At the PBEsol level, InAl₂As₃ in #156 shows a computed lowest direct band-gap energy E_dir of 0.790 eV.

At the PBEsol level, MoVC₂ in #166 shows a ΔH_f of -0.24 eV/atom.

At the PBEsol level, wurtzite ZnO in P63mc (-1.5% biaxial strain in the (0001) plane, other dimensions held) shows a computed lowest direct band-gap energy E_dir of 0.743 eV. Measurements on unstrained ZnO (P63mc) find a band gap of 3.24 eV (powder, diffuse reflectance).

According to r2SCAN, rock-salt HfN (+3% (001) biaxial strain) has a computed electronic band gap of 0.00 eV. When unstrained HfN (Fm-3m) is measured, the band gap is 0 eV (a metal, no gap).

According to PBEsol, Cs₂PbCl₆ in #225 (+1.2% (001) biaxial strain) (remark: without LO-TO splitting) has a maximum zone-center phonon frequency (no LO-TO splitting) of 262 1/cm.

According to PET-OMAD-S (machine-learned potential), W₂AgPt in #25 has a K_0 of 260 GPa.

According to PBEsol, InGaAlP3 in P3m1 has a ΔH_f of -0.37 eV/atom.

At the PBEsol level, GaAl₂P₂N in #8 shows a lowest zone-center optical phonon frequency (negative if imaginary) of 116.5 1/cm, an orientation-averaged phonon thermal conductivity at 300 K of 32.23 W/m-K and an isotopically pure lattice thermal conductivity κ_pure at 300 K, averaged over x, y and z of 32.92 W/m-K.

According to LDA, BaPbW₂O₈ in #82 has a K_0 of 78 GPa.

At the PET-MAD-S 1.6 (machine-learned potential) level, TaV₂N₃ in #187 shows a Voigt–Reuss–Hill shear modulus of 251.6 GPa, a Young's modulus E in the Hill approximation of 586.2 GPa, a C11 of 608.3 GPa, a C12 of 136.7 GPa, a C13 of 87.88 GPa and a C33 of 793.2 GPa.

At the LDA level, HfZrCN in #156 shows a density of states within about 0.2 eV of the Fermi energy of 0.313 states/eV per atom and a mean carrier speed at the Fermi energy of 5.149 10⁵ m/s.

According to PBEsol, Ta₂TiCN₂ in #187 has a K_0 of 311 GPa.

According to PBEsol, Ga₂AlN₃ in #156 has a C13 of 86.66 GPa, a C33 of 405.9 GPa, a C44 of 93.81 GPa, a Poisson's ratio (Hill) of 0.262, a H_V (empirical estimate) of 16.49 GPa and an isotropic aggregate V_P of 8.074 km/s.

At the PBEsol level, hcp Cd in P63/mmc shows a phonon-limited in-plane resistivity ρ_ab at 300 K of 7.267 μΩ-cm, a phonon-induced electrical resistivity in the c direction at 300 K of 9.017 μΩ-cm, an electron-phonon mass enhancement parameter λ of 0.432 and an electron mean free path at 300 K of 16.33 nm. In experiments on Cd (P63/mmc), the resistivity is 6.8 μΩ cm (in the basal plane, 298 K), the resistivity is 7.73 μΩ cm (along c, near 273 K (temperature printed as 237 K)) and the electron–phonon coupling constant is 0.4 (recommended thermodynamic lambda).

At the PBE level, Al3BP4 in P-43m shows a ΔH_f of -0.45 eV/atom.

According to LDA, LiI in #225 (+0.75% (001) biaxial strain) (remark: doubtful) has a m_e* of 0.58 mₑ.

At the PBEsol level, Mo₂RhPt in #99 (in the unit cell of Ru₂RhPt) shows an average nearest-neighbor distance ⟨d_NN⟩ of 2.624 angstrom and an average distance from the Mo site to its 12 nearest neighbors of 2.705 angstrom.

According to PBE, PtRuAgAl in #216 has a density of states within about 0.2 eV of the Fermi energy of 0.949 states/eV per atom and a mean carrier speed at the Fermi energy of 3.310 10⁵ m/s.

At the PBEsol level, hexagonal WC in #187 (-1.2% axial strain in the [0001] direction) shows an average lateral strain of 0.229 %.

According to WC, AlB2-type TaB₂ in #191 (shear strain of +3.6% between the [1-100] and [0001] directions) has a density of states within about 0.2 eV of the Fermi energy of 0.318 states/eV per atom and a mean carrier speed at the Fermi energy of 8.850 10⁵ m/s.

According to MACE-MPA-0 (machine-learned potential), GePdSi in #129 (remark: without LO-TO splitting) has a maximum zone-center phonon frequency (no LO-TO splitting) of 359 1/cm.

At the PBEsol level, AlB2-type YB₂ shows a K_0 of 173 GPa.

According to PBE, Au2AgSn in P-6m2 has a V/N of 22.4 Å³ per atom.

According to PBEsol, WVN₂ in #187 has a crystallographic density D_x of 11.74 g/cm³, an average nearest-neighbor distance ⟨d_NN⟩ of 2.106 angstrom, a unit-cell parameter a of 2.805 angstrom, a c of 5.456 angstrom and an average distance from the W site to its 6 nearest neighbors of 2.141 angstrom.

According to PBE, IrRhAl2 in P4/mmm has a computed electronic band gap of 0.00 eV.

According to GW (G0W0 from PBE), zinc-blende AlAs in #216 (+1.6% (111) biaxial strain) has a computed electronic band gap of 1.90 eV. In the lab, unstrained AlAs (F-43m) shows a band gap of 2.16 eV (298 K).

At the PBEsol level, LiAlSi in F-43m (-1% biaxial strain in the (110) plane) shows a lowest zone-center optical phonon frequency (negative if imaginary) of 350.7 1/cm.

At the LDA level, Pt in #225 shows a density of states within about 0.2 eV of the Fermi energy of 1.750 states/eV per atom, a mean carrier speed at the Fermi energy of 4.466 10⁵ m/s, an orientationally averaged unscreened plasma frequency of 9.121 eV and a (ρλ)_avg over directions of 3.344 10⁻¹⁶ Ω m². As measured, it has a plasma energy of 5.15 eV (Drude fit by eye to infrared optical constants).

At the revTPSS level, ordered Sc₀.₅Ga₀.₅N in #166 (+1% (0001) biaxial strain) shows a computed electronic band gap of 1.46 eV.

At the PBEsol level, WMoGeSi in #25 shows a ΔH_f of -0.11 eV/atom.

At the WC level, LiGaAs in P63/mmc (remark: doubtful) shows a density of states within about 0.2 eV of the Fermi energy of 0.186 states/eV per atom.

At the HSE06@PBE level, BaPb₃Se₄ in #221 shows a computed electronic band gap of 0.91 eV.